Calculated properties

At the r²SCAN level, CaCoRuSi2 [I-4m2] shows a G of 76 GPa and an elastic modulus (E) of 189 GPa.
According to r²SCAN, AuCa2Pd [Fm-3m] has a magnetic moment of 0.00 μB/atom.
According to a search for hops corrected in HSE06 (with a learned potential, which alone relaxed some or all structures), Lu2Mg3O6 [R3m] has a HSE06 diffusion barrier for interstitial copper along the most favourable path of 0.28 eV.
According to a calculation of effective masses (r²SCAN on HSE06's structure, without spin-orbit coupling), Zn2GaO2N [Cmc21] has an energy separation between the CBM and the opposite-spin conduction band edge of 0.00 eV, a splitting between the lowest and next conduction bands at the conduction band minimum of 3.92 eV, a smallest separation ΔE_min to the next band for near-edge hole states of 0.00 eV, a mh* along the lightest direction of 1.56 m_e, an effective hole mass mh* along the direction of largest mass of 2.74 m_e and an absolute VBM offset between spin channels of 0.00 eV.
According to PBEsol, the (10-12) surface of BaCuGe [P63/mmc] has a workfunction of 3.11 eV.
According to r²SCAN, with the LDA for the positron, CsS12Se4Zr18 [Cmmm] has a perfect-crystal positron annihilation lifetime of 304 ps.
According to r²SCAN+rVV10, Bi8Cu5La6Li [I-4] has a formation energy per atom of -0.80 eV atom⁻¹.
At the r²SCAN+rVV10 level, BaBi4Te4 [P-3m1] shows a mean atomic volume of 36.7 Å3/atom.
According to r²SCAN+rVV10, thallium gallium ditelluride [I4/mcm] has a density ρ of 7.14 g/cc, a ΔE vs. competing phases of -75 meV per atom and an E_coh of 3.02 eV atom⁻¹.
According to HSE06, Mg4PoSe3 [P-6m2] has a theoretical direct gap Eg^dir of 1.00 eV.
According to r²SCAN, CN2OZn2 [P-4m2] has a magnetic moment of 0.00 μB/atom.
According to r²SCAN+U, spinel manganese(II) chromite has a largest local moment of 4.02 Bohr magnetons, a Js of 0.15 T and an energy of the lowest non-ferromagnetic order relative to the ferromagnetic state of -25 meV per magnetic atom. In experiments on it, the saturation moment per atom is 0.171 μB (spinel).
According to r²SCAN+rVV10, AgInS2 [P-4m2] has a mean atomic volume of 24.2 Å3/atom. In the lab, AgInS2 (R-3m) shows a volume of 19.76 Å³/atom (diffraction).
According to r²SCAN, KPt4Th [R-3m] has a compression modulus of 119 GPa.
According to r²SCAN, a neutral S vacancy in NaS3SiSr3 [Pban] (S-rich limit) has a formation enthalpy of 5.04 eV.
At the PBEsol level, B10BiHg2Sc6 [P3m1] shows a density ρ of 6.71 g/cc, a ΔE vs. competing phases of 45 meV per atom and an electronic DOS g(EF) of 0.40 per eV per atom.